## MoSe$_8$Sn$_2$V [P2/m, monoclinic], under 4 GPa
LDA results
mean atomic volume: 20.9 Å3/atom

## K2CoNiF6 [P4/mmm], -0.5% biaxial strain in the (001) plane
MACE-MPA-0 (machine-learned potential) results
mean atomic volume: 13.8 Å3/atom

## TaWN2 [P4/mmm]
GGA-PBEsol results
mean atomic volume: 10.3 Å3/atom

## Cd3S2Se [C2]
PBE+D4 results
mean atomic volume: 22.0 Å3/atom

## Ge$_2$Ti [I4/mmm, tetragonal]
GGA-PBE results
mean atomic volume: 16.4 Å3/atom
lab value: Ge2Ti (Fddd): volume = 15.97 Å³/atom (diffraction)

## ordered CoGe$_{0.25}$Si$_{0.75}$ [R3, rhombohedral], under 16 GPa
r²SCAN results
mean atomic volume: 10.3 Å3/atom

## Ag$_3$CuIn$_8$ [C222, orthorhombic], -4.5% (001) biaxial strain
PET-MAD-S 1.6 (machine-learned potential) results
mean atomic volume: 20.9 Å3/atom

## Ge$_3$Se$_3$SnTe [Pm, monoclinic], +2.4% (001) biaxial strain
rVV10 results
mean atomic volume: 28.2 Å3/atom

## C$_3$Ta$_2$Ti [P$\bar{3}$m1, trigonal]
GGA-PBE results
mean atomic volume: 10.9 Å3/atom

## ordered In$_{0.5}$Al$_{0.5}$N [P3m1, trigonal], under uniaxial strain of +2% in the [0001] direction
GGA-PBE results
mean atomic volume: 13.4 Å3/atom

## ordered AlP$_{0.8}$As$_{0.2}$ [I$\bar{4}$, tetragonal], under uniaxial strain of +1.2% in the [001] direction
PET-MAD-S 1.6 (machine-learned potential) results
mean atomic volume: 21.1 Å3/atom

## KLiTe [P4/nmm, tetragonal], -1.5% (001) biaxial strain
r2SCAN+D3(BJ) results
mean atomic volume: 28.7 Å3/atom
lab value: unstrained KLiTe (P4/nmm): volume = 30.12 Å³/atom (diffraction)

## Bi$_2$GaO$_6$Sc [R$\bar{3}$, rhombohedral], -2% (0001) biaxial strain
MACE-MPA-0 (machine-learned potential) results
mean atomic volume: 13.0 Å3/atom

## ordered CoGe$_{0.125}$Si$_{0.875}$ [Cm, monoclinic]
MACE-MPA-0 (machine-learned potential) results
mean atomic volume: 11.8 Å3/atom

## AuCuI$_2$ [P3m1, trigonal]
GGA-PBE results
mean atomic volume: 31.8 Å3/atom

## N$_5$Sc$_4$Y [R$\bar{3}$m, rhombohedral]
GGA-PBE results
mean atomic volume: 12.2 Å3/atom

## As$_2$EuIn$_2$ [P6$_3$/mmc, hexagonal], under uniaxial strain of -1% in the [1$\bar{1}$00] direction
GGA-PBEsol results
mean atomic volume: 26.8 Å3/atom
lab value: unstrained As2EuIn2 (P63/mmc): volume = 27.42 Å³/atom (90 K, diffraction)

## N$_6$Nb$_5$Ta [Pmm2, orthorhombic]
PET-OMAD-S (machine-learned potential) results
mean atomic volume: 10.7 Å3/atom

## Ba$_2$O$_6$TiZr [P4/mmm, tetragonal], under uniaxial strain of -1% in the [100] direction
rigid-ion Morse (force field) results
mean atomic volume: 13.7 Å3/atom

## Ge$_3$Mn$_2$Rh$_3$V [Ima2, orthorhombic]
GGA-PBE results
mean atomic volume: 14.8 Å3/atom

## Si [Ia-3], +1% biaxial strain in the (001) plane
EDIP (force field) results
mean atomic volume: 18.8 Å3/atom
lab value: unstrained Si (Ia-3): volume = 18.26 Å³/atom (diffraction)

## TiZn$_2$ Laves phase, +1.5% (0001) biaxial strain
GGA-PBEsol results
mean atomic volume: 14.7 Å3/atom
lab value: unstrained TiZn2 (P63/mmc): volume = 15.19 Å³/atom (diffraction)

## Ti2PdCoSi4 [Pm], at 3 GPa
GGA-PBEsol results
mean atomic volume: 13.4 Å3/atom

## NaLaZr2O6 [P4/mmm], at 12 GPa
PET-OMAD-S (machine-learned potential) results
mean atomic volume: 13.0 Å3/atom